Within DFT-PBE, B2PN (P-4m2) is found to have an elastic constant C13 of 108.0 GPa, an elastic constant C33 of 491.3 GPa and an elastic constant C44 of 237.4 GPa.
Experimentally, KH (Fm-3m) has a bulk modulus of 15.6 GPa (powder, high-pressure X-ray diffraction). potassium hydride (Fm-3m) was studied in rev-vdW-DF2, where its bulk modulus equals 15 GPa.